First-principles data

Cs2CaMgAs2 (space group P-4m2, No. 115) by PET-OMat-S (machine-learned potential) (remark: without LO-TO splitting) => highest phonon wavenumber at q = 0 (without LO–TO splitting) 229 cm^-1
LaBrI2 (space group Cmcm, No. 63), +3% biaxial strain in the (010) plane, other dimensions held by r²SCAN+D3(BJ) (remark: without LO-TO splitting) => highest phonon wavenumber at q = 0 (without LO–TO splitting) 155 cm^-1
ZnTe (space group P6_422, No. 181), +2.4% biaxial strain in the (11-20) plane, other dimensions held by HSE06 (remark: without LO-TO splitting) => highest phonon wavenumber at q = 0 (without LO–TO splitting) 177 cm^-1 [lab value: unstrained ZnTe (zinc blende, F-43m): highest zone-centre phonon = 177 cm⁻¹ (single crystal, 300 K, off-resonance Raman)]
BaZrAs2O8 (space group P-3m1, No. 164) by PBEsol (remark: without LO-TO splitting) => highest phonon wavenumber at q = 0 (without LO–TO splitting) 966 cm^-1
In2Te (space group C2/m, No. 12) by PBEsol (remark: without LO-TO splitting) => highest phonon wavenumber at q = 0 (without LO–TO splitting) 112 cm^-1
AlGe2Sb (space group I-42d, No. 122) by CHGNet 0.3.0 (machine-learned potential) (remark: doubtful: it relaxed to a cell whose proportions differ from the given one's by over 8%; without LO-TO splitting) => highest phonon wavenumber at q = 0 (without LO–TO splitting) 312 cm^-1
Sr2AsCl (space group R-3m, No. 166), +3% biaxial strain in the (0001) plane, other dimensions held by LDA (remark: without LO-TO splitting) => highest phonon wavenumber at q = 0 (without LO–TO splitting) 156 cm^-1
rocksalt InTe, +3% shear strain between [001] and [110] by SevenNet-l3i5 (machine-learned potential) (remark: without LO-TO splitting) => highest phonon wavenumber at q = 0 (without LO–TO splitting) 89 cm^-1
Sn5MgS4Te2 (space group P3m1), on the lattice of Cd5MgS4Te2 by r²SCAN (remark: without LO-TO splitting) => highest phonon wavenumber at q = 0 (without LO–TO splitting) 333 cm^-1
CoNi2 (space group I4/mmm), +1% biaxial strain in the (001) plane by r²SCAN (remark: without LO-TO splitting) => highest phonon wavenumber at q = 0 (without LO–TO splitting) 286 cm^-1
zircon-type LuVO4 (space group I41/amd), +2% uniaxial strain along [110], other dimensions held by r²SCAN (remark: without LO-TO splitting) => highest phonon wavenumber at q = 0 (without LO–TO splitting) 906 cm^-1 [lab value: unstrained LuVO4 (I41/amd): highest zone-centre phonon = 899 cm⁻¹ (Raman)]
SnSiC (space group P-3m1, No. 164), -3% uniaxial strain along [1-100] by r²SCAN (remark: without LO-TO splitting) => highest phonon wavenumber at q = 0 (without LO–TO splitting) 810 cm^-1
ordered In0.375Ga0.625Sb (space group P3m1, No. 156) by r²SCAN (remark: without LO-TO splitting) => highest phonon wavenumber at q = 0 (without LO–TO splitting) 214 cm^-1
NaLi2BrI2 (space group I4/mmm, No. 139) by PBEsol (remark: without LO-TO splitting) => highest phonon wavenumber at q = 0 (without LO–TO splitting) 179 cm^-1
Cu3PTe4 (space group P-43m) by PET-MAD-S 1.6 (machine-learned potential) (remark: without LO-TO splitting) => highest phonon wavenumber at q = 0 (without LO–TO splitting) 260 cm^-1
Na2CdZn3AlGaSe8 (space group P1) by MACE-MPA-0 (machine-learned potential) (remark: without LO-TO splitting) => highest phonon wavenumber at q = 0 (without LO–TO splitting) 347 cm^-1